Simulation summary

Within r2SCAN+U, Li3Al2VO6 [C2/m] is found to have a volume of 8.4 Å³/atom. Heusler ScAg2In was studied in r2SCAN, where its density equals 8.15 g/cm³, its energy above competing phases equals -45 meV/atom, its cohesive energy equals 3.38 eV/atom and its states at Fermi level equals 0.38 per eV per atom. Within r2SCAN+U, with Eu²⁺ and U = 5 eV, Eu2(CN2)F2 [I4/mmm] is found to have a position of the lowest empty 4f level by r2SCAN+U of 12.2 eV and a position of the highest filled 4f level by r2SCAN+U of 1.5 eV. Within HSE06, tetragonal Cs3 F6 Sb1 [I4, no. 79] is found to have a theoretical least direct gap of 5.65 eV. orthorhombic Al1 I1 Se1 [Pmn2_1, no. 31] was studied in r2SCAN, where its density equals 3.87 g/cm³ and its cohesive energy equals 3.37 eV/atom. As measured, Al1 I1 Se1 (monoclinic, P21/m) has a density of 3.3 g/cm³. triclinic F3 H1 O2 P2 [P-1, no. 2] was studied in a learned potential, which relaxed it where DFT didn't, where its volume, as a learned potential alone relaxes it equals 14.80 Å³ per atom, its formation energy, as a learned potential alone relaxes it equals -2.017 eV per atom and its energy above rivals, as a learned potential alone relaxes it equals 103 meV per atom. orthorhombic As1 Mn1 [Pnma, no. 62] was studied in PBE, where its largest atomic moment equals 1.87 μB, its magnetisation equals 0.74 T, its size of the spin polarisation at Fermi level equals 20 % and its lead of parallel spins over the best other order equals 15 meV per magnetic atom. In the lab, As1 Mn1 (P63/mmc) shows an ordered moment of 2.7 μB (powder, for Mn, 293 K, form factor extrapolated to H = 0, neutron diffraction) and a saturation magnetisation of 0.842 T (298 K). monoclinic F6 K2 Li1 Mn1 [C2/m, no. 12] was studied in r2SCAN+U, where its energy of formation equals -3.04 eV/atom. Within r2SCAN+rVV10, rhombohedral Nd1 Rb1 S2 [R-3m, no. 166] is found to have an energy of formation of -2.14 eV/atom. monoclinic Au1 F8 Ir1 [P2/m, no. 10] was studied in PBE, where its volume equals 16.3 Å³/atom. Within PBE, tetragonal B1 Ir7 Ti1 [P4/nmm, no. 129] is found to have a density of 18.59 g/cm³, an energy above competing phases of 112 meV/atom, a cohesive energy of 7.25 eV/atom and a states at Fermi level of 1.00 per eV per atom. orthorhombic Ge2 K2 O5 [Pbcn, no. 60] (spin polarisation off) was studied in r2SCAN+U, where its volume equals 17.8 Å³/atom. Within r2SCAN, orthorhombic Au1 La2 Rh1 [Amm2, no. 38] is found to have a density of 9.32 g/cm³, a cohesive energy of 5.02 eV/atom and a states at Fermi level of 0.60 per eV per atom. Within HSE06, BaCd(SO4)2 [P-3c1] is found to have a theoretical band gap of 6.37 eV. orthorhombic VPO4 [Cmcm, no. 63] was studied in r2SCAN, where its net moment equals 0.00 μB/atom. hexagonal Ca1 Pd3 Si2 [P6/mmm, no. 191] was studied in r2SCAN, where its volume equals 17.0 Å³/atom. trigonal I1 K1 O6 Pt1 [P312, no. 149] was studied in r2SCAN, where its theoretical band gap equals 2.60 eV. Within r2SCAN+rVV10, orthorhombic Bi4 Cd2 Na1 Ra2 [Cmce, no. 64] is found to have a net moment of 0.00 μB/atom. Within PBE, rhombohedral Ga8 Ni7 [R3, no. 146] is found to have a volume of 13.4 Å³/atom. Within r2SCAN, KPbTaTcO6 [F-43m] is found to have a net moment of 0.00 μB/atom. triclinic F6 Mn1 [P-1, no. 2] was studied in r2SCAN+U+rVV10, where its volume equals 12.0 Å³/atom. tetragonal Fe1 Ni1 Si2 U1 [P4/nmm, no. 129] was studied in r2SCAN, where its shear modulus equals 86 GPa and its Young's modulus equals 218 GPa. monoclinic Al1 Li1 O3 V1 [C2, no. 5] (transition: Curie) was studied in r2SCAN fit to orders, where its mean-field Curie temperature by the fit to orders equals 1525 K, its Curie-Weiss temperature by the fit to orders equals -1619 K and its magnon bandwidth by the fit to orders equals 259 meV. Within r2SCAN+U, tetragonal Cl1 Cr2 F5 [I4_1md, no. 109] is found to have a net moment of 0.00 μB/atom. monoclinic Ca2 S5 Y2 [C2/m, no. 12] was studied in PBE, where its energy of formation equals -2.14 eV/atom. Within HSEsol, CaBe2N2 [I4/mcm] is found to have a volume of 10.2 Å³/atom. As measured, CaBe2N2 (I4/mcm) has a volume of 10.64 Å³/atom (diffraction). cubic Co1 Cu2 O4 [Fd-3m, no. 227] (pH: 13) was studied in a Pourbaix diagram (r2SCAN+U, with tabulated energies of ions and oxides), where its driving force to decompose in water at pH 13 and 1.6 V equals 0.00 eV per atom, its share of its atoms other than O and H that dissolve or leave as gas at pH 13 and 1.6 V equals 0.0 % and its volume of the solids with oxygen that it turns into at pH 13 and 1.6 V, over its own equals 0.0. orthorhombic Na2S·5H2O [Cmcm, no. 63] was studied in r2SCAN+rVV10, where its volume equals 9.4 Å³/atom. Experiment gives Na2S·5H2O (Cmcm) a volume of 9.79 Å³/atom (diffraction). rhombohedral F6 Mn1 P1 [R-3, no. 148] was studied in r2SCAN+U, where its largest atomic moment equals 5.05 μB, its magnetisation equals 0.00 T and its lead of parallel spins over the best other order equals -14 meV per magnetic atom. Within PBE, rhombohedral Mg6 Tb1 [R-3m, no. 166] (spin polarisation off) is found to have a density of 2.97 g/cm³ and a states at Fermi level of 0.55 per eV per atom. TlHgF2 [C2/m] was studied in r2SCAN+rVV10, where its theoretical band gap equals 1.46 eV. Within r2SCAN, tetragonal Ba1 Ca1 H5 Ir1 [P4/nmm, no. 129] is found to have a density of 5.66 g/cm³, an energy above competing phases of 17 meV/atom and a cohesive energy of 3.55 eV/atom.